GGA-PBEsol gives La6AlPb (P4/mmm) a lattice parameter along the a axis of 4.933 Å, a unit-cell parameter c of 9.871 Å, a calculated density of 7.379 g/cm^3 and an average nearest-neighbor distance ⟨d_NN⟩ of 3.455 Å.
Measurements on PbSe (NaCl type, Fm-3m) at ambient pressure find a density of 8.274 g/cm³ (300 K). Measurements on PbSe (cubic, Fm-3m) at ambient pressure find a = 6.117 Å. r²SCAN gives rock-salt PbSe (Fm-3m) (at 1 GPa) a lattice parameter along the a axis of 6.141 Å, a calculated density of 8.209 g/cm^3, an average nearest-neighbor distance ⟨d_NN⟩ of 3.070 Å, a minimum first-shell coordination distance d_min of Se of 3.070 Å, a maximum distance from Se to its first-shell neighbors of 3.070 Å and a (V − V_0)/V_0 of -1.825 %.
As measured, unstrained LiTaO3 (R3c) has a density of 7.35 g/cm³ (powder, 293 K). As measured, unstrained LiTaO3 (rhombohedral perovskite, R3c) has a = 5.153, c = 13.78 Å. GGA-PBE gives ferroelectric LiTaO3 (uniaxially strained by -0.75% along [11-20]) a lattice parameter along the a axis of 5.186 Å, a unit-cell parameter c of 13.95 Å, a calculated density of 7.264 g/cm^3, an average nearest-neighbor distance ⟨d_NN⟩ of 1.946 Å, a minimum first-shell coordination distance d_min of Ta of 1.918 Å and a maximum distance from Ta to its first-shell neighbors of 2.100 Å.
In the lab, K6Co2O5 (P42/mnm) shows a = 6.612, c = 11.844 Å (293 K, diffraction). PBE+U predicts that K6Co2O5 (No. 136) has a lattice parameter along the a axis of 6.647 Å and a unit-cell parameter c of 11.99 Å.
GGA-PBE gives Zn6GaBi (No. 166) a lattice parameter along the a axis of 4.322 Å, a unit-cell parameter c of 27.61 Å, a calculated density of 7.484 g/cm^3 and an average nearest-neighbor distance ⟨d_NN⟩ of 2.693 Å.
GGA-PBEsol gives Pt4GeSi3 (No. 31) (under biaxial strain of +1.2% in the (010) plane) a lattice parameter along the a axis of 7.352 Å, a length of lattice vector b of 5.884 Å, a unit-cell parameter c of 5.697 Å, a calculated density of 12.63 g/cm^3, an average nearest-neighbor distance ⟨d_NN⟩ of 2.428 Å and a minimum first-shell coordination distance d_min of Ge of 2.497 Å.
GGA-PBE predicts that Dy4Fe7P2 (No. 55) has a lattice parameter along the a axis of 6.909 Å, a length of lattice vector b of 17.36 Å and a unit-cell parameter c of 3.630 Å.
PBE+U gives CaFe2GeO6 (C2) a lattice parameter along the a axis of 10.26 Å, a length of lattice vector b of 8.956 Å, a unit-cell parameter c of 5.544 Å and a conventional-cell β of 104.0 °.